Computed values

Formula; Symmetry; Case; Theory; Remark; Result; observed
Ga₂AlN₃; P3m1, no. 156; neutral vacant Ga site (site 1 of 2), pure-element reservoirs, 24-atom supercell; DFT (PBE); -; E_f 6.92 eV; -
YB₂C₂; P4/mbm, no. 127; -; DFT (r2SCAN); -; "average DOS within approximately ±0.4 eV of the Fermi level 0.169 states/eV per atom; VRH shear modulus G 130.7 GPa; E_VRH 316.9 GPa; C11 524.8 GPa; C12 215.4 GPa; C13 38.79 GPa"; shear modulus 87 GPa (polycrystal), Young's modulus 207 GPa (polycrystal)
IrCoCdSi; P4mm, no. 99; -; PET-OMat-S (machine-learned potential); -; "VRH shear modulus G 73.15 GPa; E_VRH 191.2 GPa; C11 324.6 GPa; C12 99.04 GPa; C13 107.6 GPa; C33 223.7 GPa"; -
HfTe₂; P3̄m1, no. 164; sheet, number of layers: 3; DFT (LDA); -; cleaving energy 0.32 J/m²; -
GeSi₂; C2/m, no. 12; (001) slab, slab thickness 10.1 Å, H-passivated; optB86b-vdW; doubtful: it includes the strain energy of another functional's geometry; surface energy referenced to the bulk and molecular H₂ 0.536 J/m²; -
CdHgSTe; P3m1; (11-20) surface, 8.7 Å film; hybrid DFT (HSE06); -; electron affinity (EA) 4.01 eV; -
BiSb₃Se₂Te₄; -; sheet; DFT (PBEsol); -; valence band maximum below the vacuum level 5.07 eV; -
Sn3Se2S4; -; sheet; DFT (r2SCAN); -; electron affinity (EA) 5.26 eV; -
Fe; I4/mmm, no. 139; neutral H at an interstitial site, supercell size: 32 atoms; DFT (PBE); -; "average DOS within approximately ±0.4 eV of the Fermi level 1.253 states/eV per atom; electron spin polarization in an energy window around E_F 1.46 %; net magnetic moment of the simulation cell (spin only) 0.537 Bohr magnetons; maximum local spin moment 1.709 Bohr magnetons"; -
ReO3-type MoO₃; Pm3̄m, no. 221; neutral Cu at an interstitial site, supercell size: 32 atoms; DFT (PBEsol); -; average DOS within approximately ±0.4 eV of the Fermi level 0.255 states/eV per atom; -
Ge4SiC; P3m1; neutral Si-on-C antisite, 24-atom cell; GFN1-xTB (tight binding); -; average DOS within approximately ±0.4 eV of the Fermi level 0.263 states/eV per atom; -
WC-type NbN; -; (112̄0) slab, 10.2 Å slab; rev-vdW-DF2; -; average DOS within approximately ±0.2 eV of the Fermi level 0.458 states/eV per atom; -